Q: What does AM05 give for rocksalt zinc telluride (space group Fm-3m)?
A: The average DOS within approximately ±0.2 eV of the Fermi level is 0.494 states/eV per atom and the mean Fermi velocity ⟨v_F⟩ is 6.871 10⁵ m/s.

Q: What does DFT (PBE) give for B2 TiRu (space group Pm-3m)?
A: The average DOS within approximately ±0.2 eV of the Fermi level is 0.254 states/eV per atom, the mean Fermi velocity ⟨v_F⟩ is 7.060 10⁵ m/s, the direction-averaged Drude plasma frequency is 4.694 eV and the direction-averaged ρλ is 15.67 10⁻¹⁶ Ω m².

Task: estimate the DFT (PBEsol) result for TaWRu (space group P3m1).
Answer: average DOS within approximately ±0.2 eV of the Fermi level 0.983 states/eV per atom and mean Fermi velocity ⟨v_F⟩ 4.369 10⁵ m/s

Task: estimate the DFT (PBE) result for FeCo2NiB4 (space group Pm) (biaxial ε_∥ = -1.5%, (100) plane).
Answer: average DOS within approximately ±0.2 eV of the Fermi level 0.297 states/eV per atom, spin polarization P close to the Fermi level -25.72 %, largest atomic spin magnetic moment 0.373 Bohr magnetons, E_strained − E_unstrained 5.349 meV/atom and direction-averaged in-plane stress σ_ip (positive for tension) -7.410 GPa

Q: What does DFT (PBEsol) give for CoCuSi2 (space group Pmc21) (biaxial ε_∥ = +2%, (001) plane)?
A: The average DOS within approximately ±0.2 eV of the Fermi level is 0.321 states/eV per atom and the direction-averaged in-plane stress σ_ip (positive for tension) is 3.938 GPa.

Task: estimate the DFT (PBEsol) result for TiTaNbC3 (space group I4mm).
Answer: average DOS within approximately ±0.2 eV of the Fermi level 0.334 states/eV per atom

Q: What does DFT (PBE) give for Ba2Ru2N3F3 (space group Fmm2)?
A: The average DOS within approximately ±0.2 eV of the Fermi level is 0.183 states/eV per atom.

Task: estimate the DFT (PBEsol) result for Hf2Zr3N5 (space group C2/m) (under biaxial strain of +2.4% in the (010) plane, other dimensions fixed).
Answer: average DOS within approximately ±0.2 eV of the Fermi level 0.336 states/eV per atom, E_strained − E_unstrained 25.04 meV/atom and direction-averaged in-plane stress σ_ip (positive for tension) 13.85 GPa

In the lab, unstrained RbFeCl3 (P63/mmc) shows an ordered moment of 2 μB (for Fe, 1.6 K, neutron powder diffraction).
Task: estimate the DFT (PBEsol) result for RbFeCl3 (space group P63/mmc) (biaxial ε_∥ = -2%, (0001) plane).
Answer: average DOS within approximately ±0.2 eV of the Fermi level 1.044 states/eV per atom, spin polarization P close to the Fermi level -100 %, largest atomic spin magnetic moment 3.461 Bohr magnetons, E_strained − E_unstrained 3.362 meV/atom and direction-averaged in-plane stress σ_ip (positive for tension) -0.934 GPa

Task: estimate the DFT (PBEsol) result for ThCu2Sn2 (space group P4/nmm) (biaxial ε_∥ = -1%, (001) plane).
Answer: average DOS within approximately ±0.2 eV of the Fermi level 0.270 states/eV per atom, E_strained − E_unstrained 1.495 meV/atom and direction-averaged in-plane stress σ_ip (positive for tension) -1.359 GPa

Q: What does BLYP give for NbRuC (space group P-62m)?
A: The average DOS within approximately ±0.2 eV of the Fermi level is 0.587 states/eV per atom.

Q: What does DFT (PBE) give for VSnS4 (space group Cmmm)?
A: The average DOS within approximately ±0.2 eV of the Fermi level is 0.361 states/eV per atom, the spin polarization P close to the Fermi level is 68.97 % and the largest atomic spin magnetic moment is 1.077 Bohr magnetons.

Task: estimate the DFT (r2SCAN) result for LiMnOS (space group R3m) (at p = 8 GPa).
Answer: average DOS within approximately ±0.2 eV of the Fermi level 0.381 states/eV per atom, mean Fermi velocity ⟨v_F⟩ 3.738 10⁵ m/s, spin polarization P close to the Fermi level 10.01 % and largest atomic spin magnetic moment 3.214 Bohr magnetons

Task: estimate the PW91 result for FePd6In (space group P4/mmm) (on the lattice of FePd6Au).
Answer: average DOS within approximately ±0.2 eV of the Fermi level 0.710 states/eV per atom, spin polarization P close to the Fermi level -14.78 % and largest atomic spin magnetic moment 3.321 Bohr magnetons

Q: What does DFT (r2SCAN) give for Ti3MoN2 (space group Imm2) (+1.5% [010] uniaxial strain)?
A: The average DOS within approximately ±0.2 eV of the Fermi level is 0.685 states/eV per atom.

Q: What does DFT (LDA) give for Sn2SSe (space group P3m1) (in the unit cell of Pb2SSe)?
A: The average DOS within approximately ±0.2 eV of the Fermi level is 0.092 states/eV per atom.

Task: estimate the DFT (LDA) result for chromium orthoniobate (CrNbO4) (space group I-4m2) (biaxial ε_∥ = +2%, (001) plane).
Answer: average DOS within approximately ±0.2 eV of the Fermi level 0.105 states/eV per atom, spin polarization P close to the Fermi level 65.83 % and largest atomic spin magnetic moment 2.707 Bohr magnetons

Task: estimate the DFT (PBE) result for anti-NiAs-type niobium(III) nitride (+2.4% uniaxial deformation along [0001], cell otherwise fixed).
Answer: average DOS within approximately ±0.2 eV of the Fermi level 0.196 states/eV per atom, mean Fermi velocity ⟨v_F⟩ 4.249 10⁵ m/s, E_strained − E_unstrained 11.47 meV/atom and tension-positive uniaxial stress 13.88 GPa

In the lab, CoFe (Pm-3m) shows an ordered moment of 3 μB (CuZn type, for Fe, ordered state).
Q: What does DFT (PBEsol) give for B2 CoFe (space group Pm-3m)?
A: The average DOS within approximately ±0.2 eV of the Fermi level is 0.726 states/eV per atom, the spin polarization P close to the Fermi level is -60.65 % and the largest atomic spin magnetic moment is 2.725 Bohr magnetons.

Task: estimate the PW91 result for CrMoN2 (space group P-3m1) (biaxial ε_∥ = -1%, (0001) plane).
Answer: average DOS within approximately ±0.2 eV of the Fermi level 0.631 states/eV per atom and mean Fermi velocity ⟨v_F⟩ 4.681 10⁵ m/s

Q: What does PW91 give for BaFe2SnO6 (space group P4/mmm)?
A: The average DOS within approximately ±0.2 eV of the Fermi level is 0.393 states/eV per atom, the spin polarization P close to the Fermi level is 9.10 % and the largest atomic spin magnetic moment is 2.832 Bohr magnetons.

Task: estimate the SCAN result for HFeS2 (space group Cmcm) (at p = 3 GPa) (remark: doubtful).
Answer: average DOS within approximately ±0.2 eV of the Fermi level 0.644 states/eV per atom

Task: estimate the DFT (PBE) result for Ni2Cu3Al3 (space group P-6m2).
Answer: average DOS within approximately ±0.2 eV of the Fermi level 0.491 states/eV per atom

Q: What does DFT (PBEsol) give for FeIr3PtNi3 (space group P-4m2)?
A: The average DOS within approximately ±0.2 eV of the Fermi level is 1.164 states/eV per atom, the spin polarization P close to the Fermi level is 3.99 % and the largest atomic spin magnetic moment is 2.447 Bohr magnetons.